- C54 TiSi2 (Fddd), -1% uniaxial strain along [001]: MACE-MPA-0 (machine-learned potential) V/N 13.9 Å^3/atom; vs experiment: unstrained TiSi2 (Fddd): volume 14.14 Å³/atom (diffraction)
- TiSiC2 (Cm), at 1.5 GPa: GGA-PBE unit-cell edge length a 36.76 Å, b lattice parameter 3.200 Å, c-axis length 5.592 Å, ρ 3.537 g cm⁻³, mean nearest-neighbour distance 1.926 Å, minimum distance from Ti to its nearest neighbors 1.977 Å
- anti-CdCl2-type Cs2O, under biaxial strain of -2.25% in the (0001) plane: PET-MAD-S 1.6 (machine-learned potential) (remark: doubtful: it relaxed to a cell whose proportions differ from the given one's by over 8%; without LO-TO splitting) highest-frequency Γ mode without LO–TO splitting 283 cm^-1
- MoWO6 (Pmm2), under biaxial strain of +1.5% in the (010) plane: GGA-PBE longest Mo bond length in the first coordination shell 1.939 Å, relative change in the (010) interplanar spacing -0.526 %
- Ge2BiSb3Te8 (R3m), under biaxial strain of +1% in the (0001) plane: LDA density of states within about 0.4 eV of the Fermi energy 0.422 states/eV per atom
- CuNiCo (P3m1), -2.4% axial strain in the [11-20] direction: GGA-PBE V/N 11.1 Å^3/atom
- TiMoSe4, sheet: HSE computed bandgap 0.00 eV
- Sn5SiGe6 (P31m), under biaxial strain of +2% in the (0001) plane: r²SCAN V/N 28.2 Å^3/atom
- NbHfN2 (Cm), under biaxial strain of -1% in the (001) plane: GGA-PBEsol density of states within about 0.4 eV of the Fermi energy 0.327 states/eV per atom, elastic strain energy 4.685 meV/atom, average in-plane normal stress (+ tensile, − compressive) -6.704 GPa
- wurtzite-derived ZnSiN2: GGA-PBE electron effective mass m* 0.33 m_e
- wurtzite InN (P63mc): r²SCAN+D3(BJ) lowest zone-centre optic mode frequency (negative when imaginary) 86.38 cm^-1
- Pt3Ti2Zr2Si5 (C2): r²SCAN ρ 8.577 g cm⁻³, mean nearest-neighbour distance 2.496 Å, unit-cell edge length a 8.981 Å, b lattice parameter 8.023 Å, c-axis length 5.400 Å, β (conventional cell) 92.54 °
- MgCa (Pm-3m): MACE-MPA-0 (machine-learned potential) V/N 31.2 Å^3/atom
- GeBiSbS4 (I-4m2): MACE-MPA-0 (machine-learned potential) lowest zone-centre optic mode frequency (negative when imaginary) -189.9 cm^-1
- heazlewoodite-type Ni3Se2, -1.5% equibiaxial strain in (0001), other strain components zero: CHGNet 0.3.0 (machine-learned potential) (remark: without LO-TO splitting) highest-frequency Γ mode without LO–TO splitting 233 cm^-1
- MoHfN2 (P-6m2), under biaxial strain of -0.75% in the (0001) plane: GGA-PBEsol relative change in the (0001) interplanar spacing 0.669 %